Calculated properties

[DFT-PBEsol] YCu4 (space group I4/mmm): energy of formation = -0.12 eV per atom
[DFT-PBEsol] In4AlPSb4 (space group R3m), neutral antimony vacancy defect (Vac_Sb) (site 3 of 4), periodic cell with 30 atoms: density of states within about 0.4 eV of the Fermi level = 0.160 states/eV per atom
[optPBE-vdW] Zr2CuS4 (space group I4_1/amd), gold replacing copper (Au_Cu), sublattice concentration 1/4: density of states within about 0.4 eV of the Fermi level = 0.403 states/eV per atom
[DFT-PBEsol] Ti2NbZn3 (space group P4/mmm): volume = 15.0 Å³ per atom
[DFT (LDA)] HfTaB4(11-20) surface (space group P6/mmm), film thickness 9.3 Å: work function = 5.09 eV
[DFT-PBEsol] CaY3Bi4 (space group P2/c): elastic Debye temperature = 184.2 K
[DFT-PBEsol] HgSn3SbAs(010) surface (space group P2_1/m), film thickness 6.1 Å: work function = 4.07 eV
[DFT (r2SCAN)] Nb2Co3Cu(010) surface (space group Ama2), film thickness 12.3 Å: net moment = 0.94 μB per atom
[r²SCAN-L] NiCu2Si (space group I-4m2), neutral Ni vacancy, 32-atom cell, from the pure elements (remark: doubtful: it includes the strain energy of another functional's geometry): defect formation energy = 0.87 eV
[PET-OMat-S (machine-learned potential)] OsSbTe (space group P2_1/c): energy of formation = -0.10 eV per atom
[hybrid DFT (HSE06)] CaCu3S3 (space group R-3), neutral sulfur vacancy defect (Vac_S), 28-site supercell, all Δμ = 0 relative to the elemental phases (remark: doubtful: it includes the strain energy of another functional's geometry): defect formation energy = 0.71 eV
[hybrid DFT (HSE06)] CuSbS2 (space group P-1), neutral Sb vacancy, 32-atom cell, from the pure elements (remark: doubtful: it includes the strain energy of another functional's geometry): defect formation energy = 2.76 eV
[r²SCAN+D3(BJ)-ATM] CsTe2O6 (space group Fd-3m): density of states within about 0.4 eV of the Fermi level = 0.056 states/eV per atom
[DFT (r2SCAN)] Pt3Ag (space group P-6m2), gold replacing silver (Au_Ag), sublattice concentration 1/9: density of states within about 0.4 eV of the Fermi level = 1.044 states/eV per atom
[rVV10] ZrV2Te6 (space group C2/m), sheet, 1 layer: work function = 5.00 eV
[DFT (r2SCAN)] Mn2Ge(10-10) surface (space group P6_3/mmc), film thickness 10.7 Å (remark: doubtful): work function = 4.28 eV
[rMS-RPBEl] MoAs (space group P-6m2), (11-20) surface, 10.0 Å film (remark: doubtful: it includes the strain energy of another functional's geometry): surface energy = 1.89 J/m²
[r²SCAN+rVV10] A15 Cr3Rh (space group Pm-3n), copper replacing rhodium (Cu_Rh), sublattice concentration 1/8: density of states within about 0.4 eV of the Fermi level = 1.275 states/eV per atom
[hybrid DFT (HSE06)] h-yttrium indium oxide: calculated widest gap near the Fermi level = 3.603 eV, calculated gap between filled and empty levels = 3.603 eV [measured: band gap = 3.8 eV (powder, diffuse reflectance edge)]
[r²SCAN+SOC] Ta2Ru3Rh3 (space group Pm): calculated band gap = 0.00 eV
[HSE12s] D019 Ti3In, gallium replacing indium (Ga_In), sublattice concentration 1/6: density of states within about 0.4 eV of the Fermi level = 0.730 states/eV per atom
[hybrid DFT (HSE06)] Zr2MnRh(110) surface (space group P4/mmm), film thickness 6.8 Å (remark: doubtful): density of states within about 0.2 eV of the Fermi level = 0.617 states/eV per atom
[EAM (force field)] Mo2Pd10CuAg3 (space group Amm2): shear modulus (Hill average) = 35.27 GPa, Young's modulus (Hill average) = 97.91 GPa, highest zone-centre vibration of the computed cell = 208.4 cm⁻¹, energy of mixing from MoPd5Ag2 and MoPd5Cu2 in the I4/mmm structure = 5.196 meV/atom, Poisson's ratio (Hill average) = 0.388, longitudinal speed of sound in a polycrystal = 4.177 km/s
[HISS] RbLi2F3(100) surface (space group Immm), film thickness 9.6 Å: ionization potential = 9.15 eV